At the SevenNet-0 (machine-learned potential) level, trigonal U2AsN2 (P-3m1, #164) shows an energy of formation of -1.4 eV per atom.
At the PBEsol level, orthorhombic Sn2Mn5Si (Cmmm, #65) (remark: doubtful: the average over energy may be far from the value at the Fermi level itself, and can even change the other way) shows a density of states within about 0.4 eV of the Fermi level of 1.036 states/eV per atom.
At the PET-OMAD-S (machine-learned potential) level, rhombohedral Pb6Ge3Si5 (R3m, #160) shows an energy of formation of 0.3 eV per atom.
At the MACE-MPA-0 (machine-learned potential) level, rhombohedral In2Cu2Ca2Ba (R-3m, #166) (remark: doubtful: it relaxed to a cell whose proportions differ from the given one's by over 8%) shows a volume of 29 Å³ per atom.
At the LDA level, tetragonal AlFe3Ta2 (P4/mmm, #123) shows a net moment of 0.2 μB per atom.
According to BLYP, tetragonal Sn7Au2Ca (I4/mmm, #139) has a theoretical band gap of 0.0 eV.
According to HSE06, tetragonal Cu2SrSiS4 (P-42c, #112) (under 6 GPa) has a theoretical smallest direct gap of 2.128 eV. In the lab, Cu2SrSiS4 (P31) at ambient pressure shows a smallest direct gap of 3.4 eV (powder, diffuse reflectance).
At the PBEsol level, monoclinic Ge2MnSe4 (C2/m, #12) (120° spiral magnetic order) shows a net moment of 0.0 μB per atom.
At the PET-OMat-S (machine-learned potential) level, orthorhombic PtCoRuV (Pmmm, #47) shows a lowest optical phonon at the zone centre (negative if imaginary) of 72.03 cm⁻¹.
According to MGGAC, TiFeGe (P63/mmc) has a density of states within about 0.2 eV of the Fermi level of 0.671 states/eV per atom.
At the HSE06 level, orthorhombic AlGaCu2Se4 (Aem2, #39) ((001) in-plane biaxial strain of +3.6%, no out-of-plane cell relaxation) shows a theoretical band gap of 0.7 eV. In experiments on unstrained CuAl0.5Ga0.5Se2 (alloy), the band gap is 2.21 eV (single crystal, 10 K, from A exciton series, wavelength-modulated reflectivity).
According to GFN1-xTB (tight binding), HfPd8 (I4/mmm) (+3% uniaxial strain along [001]) has a volume of 17 Å³ per atom.
At the r²SCAN level, tetragonal zircon VBiO4 (I41/amd, #141) (-0.8% biaxial strain parallel to (100)) shows a volume of 14 Å³ per atom. In the lab, unstrained VBiO4 (I41/amd) shows a volume of 14.63 Å³/atom (diffraction).
According to PBEsol, TiSe (Pnma) (-1.2% biaxial strain in the (001) plane) has a density of states within about 0.2 eV of the Fermi level of 0.534 states/eV per atom, an energy relative to the unstrained cell of 2.957 meV/atom and a mean in-plane stress, positive in tension of -2.222 GPa.
At the PBEsol level, tetragonal InCoHf2 (P4/mmm, #123) shows a volume of 18 Å³ per atom.
At the r²SCAN level, orthorhombic Bi2CoBa (Cmcm, #63) (FM ordering) shows a lattice constant a of 4.998 Å, a lattice constant b of 18.65 Å, a lattice constant c of 5.049 Å, a density of 8.668 g/cm³ and a mean distance to the nearest neighbour of 2.874 Å.
According to vdW-DF-cx, CoPtIr2Si4 (Pm) has a density of states within about 0.2 eV of the Fermi level of 0.251 states/eV per atom.
According to GAM, tetragonal Co4Ti3 (I4/mmm, #139) has a volume of 13 Å³ per atom.
At the r²SCAN+D3(BJ) level, C18H18Cl2N2O2 (P-1) (-2% biaxial strain in the (010) plane) shows a volume of 9 Å³ per atom. Experimentally, unstrained C18H18Cl2N2O2 (P-1) has a volume of 10.47 Å³/atom (295 K, diffraction).
According to PBEsol, tetragonal Ga2Au2Sr (P4/nmm, #129) has a volume of 21 Å³ per atom.
According to HSE12, α-N (Pa-3, #205) (under 1.5 GPa) (remark: doubtful: the result may owe much to the strain of another method's geometry) has a theoretical smallest direct gap of 9.918 eV. When N2 (Pa-3) is measured, the optical gap is 8.5 eV (film, 6 K, VUV absorption).
According to r²SCAN, orthorhombic Zn2Mg3Se2Te3 (Imm2, #44) has a volume of 29 Å³ per atom.
At the HSE06 level, monoclinic MoLa4SbSe2 (P2/m, #10) shows an energy of formation of -1.1 eV per atom.
According to RPA@r²SCAN, monoclinic W2TiHfC3 (Cm, #8) has an energy of formation of -0.5 eV per atom.